Calculated properties

Task: estimate the PBE result for MoTaV2P4 (P-6m2) (biaxial ε_∥ = -3%, (0001) plane).
Answer: density of states within about 0.4 eV of the Fermi level 0.383 states/eV per atom and mean in-plane stress, positive in tension -9.133 GPa

Task: estimate the HSE06@PBE result for PbF2 (lead fluoride) (P2_12_12_1) (in the unit cell of SnF2).
Answer: computed smallest direct gap 5.568 eV
When unstrained PbF2 (Fm-3m) is measured, the band gap is 5.84 eV (298 K, reflectance).

Q: What does PBE give for Cu2AuAsSe4 (P-42m)?
A: The volume is 23.7 Å³/atom.

Task: estimate the r2SCAN result for Zr2PbZnS6 (Pmm2).
Answer: formation energy -1.23 eV/atom

Q: What does PBE give for SiO2 (silica) (P6_422) (uniaxial [1-100] strain of +3%)?
A: The volume is 14.2 Å³/atom.
As measured, unstrained SiO2 (P6222) has a volume of 13.23 Å³/atom (diffraction).

Task: estimate the PBEsol result for 4H-silicon carbide (P6_3mc) (biaxial ε_∥ = -1.6%, (11-20) plane).
Answer: hole mass (harmonic mean over directions) 0.587 m_e, energy relative to the unstrained cell 10.01 meV/atom and mean in-plane stress, positive in tension -9.077 GPa
Experiment gives unstrained SiC (4H, P63mc) a hole mass of 1 m_e (density-of-states).

Q: What does GFN1-xTB (tight binding) give for In5PAs4 (I-4) (remark: without LO-TO splitting)?
A: The highest zone-center phonon is 326 cm-1.

Task: estimate the PET-OMat-S (machine-learned potential) result for Cr2WMoN4 (P3m1) (-3.6% biaxial strain in the (0001) plane).
Answer: energy relative to the unstrained cell 51.15 meV/atom and mean in-plane stress, positive in tension -26.35 GPa

Task: estimate the HSE06@PBE result for a sheet of Bi2S3 (+3% uniaxial strain along a shortest lattice vector).
Answer: computed smallest direct gap 1.984 eV

Q: What does PBEsol give for NiCo6Fe7 (P2/m)?
A: The magnetic moment is 2.20 μB/atom.

Q: What does vdW-DF-cx give for ScSbSeTe2 (R3m) (biaxial ε_∥ = -2%, (0001) plane) (remark: doubtful)?
A: The density of states within about 0.2 eV of the Fermi level is 0.032 states/eV per atom.

Q: What does LAK give for Ga2InLuO6 (P-3m1)?
A: The electron effective mass is 0.32 m_e.

Task: estimate the EAM (force field) result for CoPt2Ni (P3m1) (+3% biaxial strain in the (0001) plane, other dimensions held).
Answer: energy relative to the unstrained cell 34.82 meV/atom and mean in-plane stress, positive in tension 13.45 GPa

Task: estimate the PET-OMat-S (machine-learned potential) result for Mg2Zn2S3Se (P3m1).
Answer: elastic constant C44 18.02 GPa, Poisson's ratio (Hill average) 0.328, longitudinal speed of sound in a polycrystal 5.178 km/s, transverse speed of sound in a polycrystal 2.619 km/s and elastic Debye temperature 309.6 K

Task: estimate the PBEsol result for Sn3Ag12Sb (Pmm2) (uniaxial [100] strain of +0.5%).
Answer: volume 18.3 Å³/atom

Q: What does r2SCAN give for W2Ta2CN (P2/m) (uniaxial [100] strain of -0.75%)?
A: The longest distance from Ta to its first shell of neighbours is 2.154 Å and the mean transverse strain is 0.298 %.